At the BLYP level, cubic Ag₄SO (P-43m, #215) shows an orientationally averaged effective hole mass (harmonic average) of 0.729 m₀, an arithmetic mean of the Voigt and Reuss shear moduli of 3.16 GPa, an E_Hill of 9.26 GPa, an elastic modulus C11 of 52.04 GPa, an elastic modulus C12 of 45.39 GPa and an elastic modulus C44 of 3.05 GPa. According to PET-OMat-S (machine-learned potential), orthorhombic PdPtSn₈ (C222, #21) has a volume per atom of 24.9 A^3/atom. According to HSE06@PBE, a two-dimensional crystal of delta-gallium monoselenide (2L) has a computed smallest valence-to-conduction band gap at the same k-point of 2.253 eV. In experiments on GaSe (P63mc), the band gap is 2.3 eV (film, 3 layers, 77 K, scanning tunnelling spectroscopy). According to optB86b-vdW, hexagonal Ag₆GaSn (P-6m2, #187) has a density of states within about 0.4 eV of the Fermi energy of 0.306 states/eV per atom.